{"compound": "Zn8SSe2Te5", "space_group": "Pmm2, No. 25", "method": "r²SCAN", "cell volume per atom [A^3/atom]": 26}
{"compound": "ZrTi4Ir", "space_group": "C2/m, No. 12", "system": "under biaxial strain of +0.75% in the (001) plane", "method": "BEEF-vdW", "cell volume per atom [A^3/atom]": 17}
{"compound": "RuCu2", "space_group": "P-3m1, No. 164", "method": "PET-OMat-S (machine-learned potential)", "cell volume per atom [A^3/atom]": 13}
{"compound": "MgCdZn4Se6", "space_group": "P3m1", "system": "-0.75% uniaxial strain along [1-100]", "method": "HSE", "cell volume per atom [A^3/atom]": 24}
{"compound": "tetragonal MoB", "system": "uniaxial [001] strain of +1%", "experiment": "unstrained MoB (I41/amd): volume 10.23 Å³/atom (diffraction)", "method": "HSE", "cell volume per atom [A^3/atom]": 10}
{"compound": "cubic LaInO3", "experiment": "LaInO3 (Pnma): volume 13.97 Å³/atom (295 K, diffraction)", "method": "PET-MAD-S 1.6 (machine-learned potential)", "cell volume per atom [A^3/atom]": 14}
{"compound": "CaCoGe", "space_group": "Pnma, No. 62", "system": "at 6 gigapascals", "method": "HISS", "cell volume per atom [A^3/atom]": 16}
{"compound": "La12Zn3Al", "space_group": "P4/mmm, No. 123", "method": "HSE", "cell volume per atom [A^3/atom]": 31}
{"compound": "ZnSe", "space_group": "R3m, No. 160", "experiment": "ZnSe (F-43m): volume 22.55 Å³/atom (diffraction)", "method": "HSE", "cell volume per atom [A^3/atom]": 23}
{"compound": "NbWFe2Co8", "space_group": "P-4m2, No. 115", "method": "GGA-PBEsol", "cell volume per atom [A^3/atom]": 11}
{"compound": "CrBiTe2", "space_group": "R-3m, No. 166", "system": "at 3 gigapascals", "method": "PET-OMat-S (machine-learned potential)", "cell volume per atom [A^3/atom]": 28}
{"compound": "RbIF", "space_group": "I4/mmm, No. 139", "method": "SevenNet-l3i5 (machine-learned potential)", "cell volume per atom [A^3/atom]": 32}